- B4 Cr5 (P4̄m2): r²SCAN (remark: the magnetic order is undecided) total magnetic moment per atom 0.00 Bohr magnetons per atom
- As3 Au5 Ca1 Ni1 (P2₁/c): r²SCAN total magnetic moment per atom 0.00 Bohr magnetons per atom
- Ge1 O2 (P2₁/c), (101) face: r²SCAN γ_surf 1.56 J/m^2
- Ni3 O5 Si1 (R3̄): r2SCAN+U atomic volume 11.9 Å^3/atom
- Ti3N (R-3): r²SCAN atomic volume 13.8 Å^3/atom
- Mn3 Mo1 Nb1 P5 (Pnnm): r2SCAN+rVV10 density 5.82 g/cc, formation energy with respect to competing phases 12 meV atom⁻¹, cohesive energy (E_coh) 4.80 eV atom⁻¹, total density of states (TDOS) at EF 0.38 per eV per atom
- Fe6 Ga1 Ge1 In3 Mn1 O18 (Pnn2): r2SCAN+U (remark: the magnetic order is undecided) total magnetic moment per atom 0.17 Bohr magnetons per atom
- Ba2Ti5O9 (P4/mmm): r²SCAN maximum magnetic moment on an individual atom 0.43 Bohr magnetons, magnetisation μ0M 0.00 T, absolute value of the spin polarization at EF 0.00 %, ferromagnetic stabilization energy relative to the lowest competing magnetic order -13 meV per magnetic atom
- In2 Ni1 Pd5 (P4/nmm): r²SCAN density 11.03 g/cc, formation energy with respect to competing phases 59 meV atom⁻¹, cohesive energy (E_coh) 4.15 eV atom⁻¹, total density of states (TDOS) at EF 0.37 per eV per atom
- Ag3 O4 V1 (Pnma): HSE06 atomic volume 15.8 Å^3/atom; vs measured: Ag3 O4 V1 (C2/c): volume 14.55 Å³/atom (153 K, diffraction)
- SrBiNbO5 (Pnma): r²SCAN density 6.85 g/cc, formation energy with respect to competing phases 15 meV atom⁻¹, cohesive energy (E_coh) 5.68 eV atom⁻¹
- B1 Sc2 (Pmmm): r²SCAN atomic volume 17.5 Å^3/atom
- P4 Sr3 Y2 (Pnnm): r²SCAN total magnetic moment per atom 0.00 Bohr magnetons per atom
- HfTi5C6 (C2/m), (10-1) surface: r²SCAN vacuum work function 4.49 eV
- Cu3 O4 Tc1 (P4̄3m): r2SCAN+U enthalpy of formation -0.89 eV atom⁻¹
- K5NaHg3PbSn2 (Ama2), (011) surface: r2SCAN+rVV10 γ_surf 0.38 J/m^2
- C1 Cu1 F6 (P2₁): r2SCAN+rVV10 enthalpy of formation -1.92 eV atom⁻¹
- Cu3 Ni1 O6 (C2/m): r2SCAN+U maximum magnetic moment on an individual atom 1.03 Bohr magnetons, magnetisation μ0M 0.33 T, ferromagnetic stabilization energy relative to the lowest competing magnetic order -81 meV per magnetic atom
- RbBH4 (P42/nmc), (110) surface: r²SCAN γ_surf 0.12 J/m^2
- O4 Sr1 Y2 (P6̄): a fit to the RPA's screening (on r2SCAN's bands) range-separation parameter 1.41 Å⁻¹
- Cu1 Ir2 O5 (Pc): r²SCAN enthalpy of formation -0.87 eV atom⁻¹
- Au1 Cr1 Sn1 Te5 (Pm): r2SCAN+rVV10 total magnetic moment per atom 0.00 Bohr magnetons per atom
- Ni1 O4 Sr3 (Immm): r2SCAN+U calculated minimum direct energy gap 2.79 eV
- Al1 Co4 Fe3 (R3̄m): r²SCAN shear modulus 122 GPa, tensile modulus 306 GPa